* NiCo2Ru2Si10 in Cm, monoclinic: PBEsol length of lattice vector a 11.79 angstrom, unit-cell parameter b 5.795 angstrom, c lattice constant 8.340 angstrom, theoretical density 5.414 g cm⁻³, mean distance to the closest neighbouring atom 2.317 angstrom, β (conventional cell) 134.8 degrees
* ZnPb2S2Te in I4mm, tetragonal: PBE volume per atom 29 A^3/atom
* zinc-blende SiGe, +0.5% biaxial strain in the (001) plane: PBE calculated min. direct gap 1.194 eV
* CaKCO3F in P-6m2, hexagonal, -3.6% biaxial strain in the (0001) plane: PBEsol length of lattice vector a 4.894 angstrom, c lattice constant 4.528 angstrom, theoretical density 2.796 g cm⁻³, mean distance to the closest neighbouring atom 1.774 angstrom, smallest first-neighbour distance of oxygen 1.288 angstrom, longest O–X distance (X = first-shell neighbor) 1.288 angstrom [experimental value: unstrained CaKCO3F (P-6m2): a = 5.097, c = 4.455 Å]
* Y2Sc3AlN6 in Cm: SCAN (remark: doubtful: it includes the strain energy of another functional's geometry) formation energy per atom -1.9 eV atom⁻¹
* hcp Al in P63/mmc: LDA DOS near E_F (about ±0.2 eV) 0.405 states/eV per atom, average Fermi velocity 15.11 10⁵ m/s, G_Hill 21.76 GPa, Hill-averaged Young's modulus 59.89 GPa, elastic constant C11 122.7 GPa, elastic constant C12 63.52 GPa [experimental value: Al (Fm-3m): Young's modulus = 69 GPa (293 K); Al (fcc, Fm-3m): shear modulus = 26.1 GPa (polycrystal)]
* NbSnS3Se in P3m1: PBE+D3(BJ) DOS near E_F (about ±0.2 eV) 0.427 states/eV per atom
* Pb2ZrSnO6 in P4mm: HSE06 calculated min. direct gap 3.749 eV